Within HSE06, In4NiPd (space group P4/mmm) is found to have a V/N of 20.7 Å3/atom.
Within rVV10, BN (space group P-6m2) (-1.5% axial strain in the [1-100] direction) is found to have a V/N of 9.0 Å3/atom. Experiment gives unstrained BN (F-43m) a volume of 5.91 Å³/atom (diffraction).
HgNa2S4Si (space group I-42m) was studied in HISS, where its V/N equals 24.0 Å3/atom.
Within LDA, Au2MgSiTe4 (space group I-4) is found to have a V/N of 29.0 Å3/atom.
Within TM, AsBr2Ca3Cl (space group P4/mmm) is found to have a V/N of 28.3 Å3/atom.
Within r2SCAN, Pt2YZn (space group I4/mmm) is found to have a V/N of 17.4 Å3/atom.
Within r2SCAN+rVV10, C4O4Os (space group Ibam) is found to have a V/N of 15.1 Å3/atom. Experiment gives C4O4Os (P21/c) a volume of 15.84 Å³/atom (diffraction).
Within r2SCAN, BrI2PZn3 (space group Pm) is found to have a V/N of 28.8 Å3/atom.
Within PBEsol, InGa4Al2Sb7 (space group R3m) is found to have a V/N of 29.6 Å3/atom.
MgLuNS (space group P4/mmm) was studied in LDA, where its V/N equals 14.8 Å3/atom.
Within PBEsol, BiCdCl6In (space group P312) is found to have a V/N of 30.9 Å3/atom.
MoNb3Ru2 (space group Cmmm) was studied in r2SCAN, where its V/N equals 16.0 Å3/atom.
Within r2SCAN, Mg3Se5TeZn3 (space group P3m1) is found to have a V/N of 25.5 Å3/atom.
Within r2SCAN+D3(BJ), In2SnTe (space group I-42d) is found to have a V/N of 35.9 Å3/atom.
Cu3Si2Y (space group Cmmm) was studied in r2SCAN, where its V/N equals 14.6 Å3/atom.
GdCo2IrPt2 (space group Imma) was studied in MACE-MPA-0 (machine-learned potential), where its V/N equals 16.6 Å3/atom.
Within optB88-vdW, Mg3N2 (space group P63/mmc) is found to have a V/N of 13.0 Å3/atom.
Within HSE12s, CuScS2 (space group I-42d) is found to have a V/N of 21.4 Å3/atom. In experiments on CuScS2 (P3m1), the volume is 18.40 Å³/atom (diffraction).
InAl3Sb4 (space group R3m) was studied in PBEsol, where its V/N equals 30.5 Å3/atom.
AgAuCs2S4Ti (space group C222) (pressure: 2 GPa) was studied in PBEsol, where its V/N equals 25.0 Å3/atom.
Within r2SCAN, In2AuSn2 (space group P3m1) is found to have a V/N of 26.2 Å3/atom.
Zr2TiGa (space group P4/mmm) was studied in PBEsol, where its V/N equals 18.4 Å3/atom.
BaReF6 (space group R-3) was studied in r2SCAN, where its V/N equals 23.1 Å3/atom.
Within r2SCAN, Cd3ZnO4 (space group Cmmm) is found to have a V/N of 12.4 Å3/atom.
Ba5N2S2 (space group C2/m) was studied in HSE06, where its V/N equals 29.9 Å3/atom.
Within HSE06, BePb2S3 (space group Immm) is found to have a V/N of 21.7 Å3/atom.
Within PBEsol, CuAlO2 (space group I-42d) is found to have a V/N of 10.8 Å3/atom. Experimentally, CuAlO2 (R-3m) has a volume of 10.04 Å³/atom (diffraction).
Within PBEsol, HfNb5 (space group C2/m) is found to have a V/N of 18.1 Å3/atom.
Al4Ir2Pt (space group R-3m) was studied in r2SCAN+rVV10+SOC, where its V/N equals 14.8 Å3/atom.
Within HSE06, Hg3S2Se (space group Imm2) is found to have a V/N of 27.1 Å3/atom.
Within r2SCAN, Fr2AgInCl6 (space group Fm-3m) is found to have a V/N of 29.6 Å3/atom.
Within r2SCAN+D4, AlInMgS2Se2 (space group C2) is found to have a V/N of 25.3 Å3/atom.